{"formula": "ScAsO4", "sg": "P4/nbm", "xc": "hybrid DFT (HSE06)", "calculated Eg [eV]": 4.97}
{"formula": "TlBi2Br7", "sg": "P-1", "xc": "HSEsol", "atomic volume [A^3/atom]": 34.1}
{"formula": "cubic CuCs3F6", "sg": "No. 225", "xc": "DFT-PBE", "largest atomic magnetic moment [Bohr magnetons]": 1.10, "magnetic polarization J [T]": 0.00, "lowest energy among non-FM spin configurations, referenced to FM [meV per magnetic atom]": -6.1}
{"formula": "Co2Si5O12", "sg": "P222", "xc": "r²SCAN+U", "magnetic moment per atom [Bohr magnetons per atom]": 0.00}
{"formula": "monoclinic CrLiCl3", "sg": "No. 9", "xc": "r²SCAN+rVV10", "atomic volume [A^3/atom]": 19.7}
{"formula": "cubic Na3SbSe4", "sg": "I-43m", "case": "ion: Na, by: vacancy, directions: 1", "xc": "a learned potential (on structures that it relaxed and DFT didn't)", "sodium vacancy migration energy Em (machine-learning interatomic potential) [eV]": 0.06}
{"formula": "tetragonal HfMgN2", "sg": "No. 141", "xc": "hybrid DFT (HSE06)", "calculated Eg [eV]": 1.76}
{"formula": "rhombohedral MnOsC2N2", "sg": "No. 166", "xc": "DFT (r2SCAN)", "calculated Eg [eV]": 0.00}
{"formula": "tetragonal rubidium niobate (RbNbO3)", "sg": "No. 99", "xc": "r²SCAN+rVV10", "calculated density [g/cm³]": 5.54, "E_coh per atom [eV atom⁻¹]": 5.99}
{"formula": "triclinic BaFeS2O8", "sg": "No. 2", "xc": "r²SCAN+U", "remark": "the magnetic order is undecided", "magnetic moment per atom [Bohr magnetons per atom]": 0.00}
{"formula": "rhombohedral GaBe3Cr2", "sg": "No. 166", "xc": "DFT (r2SCAN)", "largest atomic magnetic moment [Bohr magnetons]": 2.90, "magnetic polarization J [T]": 0.00, "magnitude of the spin polarization at the Fermi level [%]": 0.0, "lowest energy among non-FM spin configurations, referenced to FM [meV per magnetic atom]": -304}
{"formula": "MnAg11O2", "sg": "P-3m1", "xc": "DFT (r2SCAN)", "atomic volume [A^3/atom]": 15.8}
{"formula": "monoclinic WMn2F7", "sg": "No. 12", "xc": "DFT (LDA)", "μ_0M (LDA) [T]": 0.00}
{"formula": "rhombohedral Ba2AsBr", "sg": "No. 166", "xc": "DFT-PBE", "calculated Eg [eV]": 1.26}
{"formula": "TlI-type thallium bromide", "xc": "hybrid DFT (HSE06)", "calculated direct band gap [eV]": 2.69, "lab value": "TlBr (Pm-3m): smallest direct gap = 3.02 eV"}
{"formula": "PbPtF6", "sg": "R-3m", "xc": "DFT (r2SCAN)", "calculated density [g/cm³]": 7.87, "decomposition energy (negative if stable) [meV atom⁻¹]": 9, "E_coh per atom [eV atom⁻¹]": 3.71, "lab value": "density = 7.98 g/cm³ (BaGeF6 type, powder)"}
{"formula": "PbO", "sg": "P-43m", "xc": "r²SCAN+rVV10", "atomic volume [A^3/atom]": 18.6, "lab value": "PbO (P4/nmm): volume = 19.84 Å³/atom (diffraction)"}
{"formula": "cubic ReCrK2O6", "sg": "No. 225", "xc": "hybrid DFT (HSE06)", "magnetic polarization J [T]": 0.00}
{"formula": "monoclinic Mn2KF7", "sg": "No. 15", "xc": "r²SCAN+U", "largest atomic magnetic moment [Bohr magnetons]": 3.34, "magnetic polarization J [T]": 0.62, "lowest energy among non-FM spin configurations, referenced to FM [meV per magnetic atom]": 20}
{"formula": "tetragonal ArCuSe", "sg": "No. 129", "xc": "r²SCAN+D4", "E_f [eV atom⁻¹]": -0.06}
{"formula": "TaNF", "sg": "C2/m", "xc": "DFT (r2SCAN)", "atomic volume [A^3/atom]": 13.6}
{"formula": "monoclinic RhTa3B4", "sg": "No. 12", "xc": "DFT-PBE", "E_f [eV atom⁻¹]": -0.70}
{"formula": "Cs2NaGaF6", "sg": "P-3m1", "xc": "hybrid DFT (HSE06)", "calculated direct band gap [eV]": 8.28}
{"formula": "hexagonal CuNi4Lu", "sg": "No. 187", "xc": "DFT-PBE", "atomic volume [A^3/atom]": 13.6}
{"formula": "triclinic SiC2F5", "sg": "No. 2", "xc": "r²SCAN+rVV10", "calculated density [g/cm³]": 2.24, "decomposition energy (negative if stable) [meV atom⁻¹]": 58, "E_coh per atom [eV atom⁻¹]": 5.47}
{"formula": "orthorhombic ThLaTe2Cl3", "sg": "No. 63", "xc": "r²SCAN+rVV10", "E_f [eV atom⁻¹]": -2.23}
{"formula": "monoclinic ditellurium chloride (Te2Cl)", "sg": "No. 12", "xc": "r²SCAN+rVV10", "magnetic moment per atom [Bohr magnetons per atom]": 0.00}
{"formula": "tetragonal SnCdNa2Te4", "sg": "No. 121", "xc": "DFT (r2SCAN)", "E_f [eV atom⁻¹]": -0.65}
{"formula": "La4O4Se3", "sg": "C2/m", "xc": "r²SCAN+rVV10", "calculated density [g/cm³]": 6.22, "decomposition energy (negative if stable) [meV atom⁻¹]": -33, "E_coh per atom [eV atom⁻¹]": 6.47, "lab value": "La4O4Se3 (Amm2): density = 6.19 g/cm³ (single crystal, directly measured density)"}
{"formula": "monoclinic Mo2Sc3Rb5Se10", "sg": "No. 12", "xc": "r²SCAN+rVV10", "atomic volume [A^3/atom]": 26.5}
{"formula": "orthorhombic Mn2LiNaCl6", "sg": "No. 31", "xc": "hybrid DFT (HSE06)", "calculated direct band gap [eV]": 5.66}
{"formula": "trigonal V4S3Br2", "sg": "No. 164", "xc": "r²SCAN+rVV10", "magnetic moment per atom [Bohr magnetons per atom]": 0.00}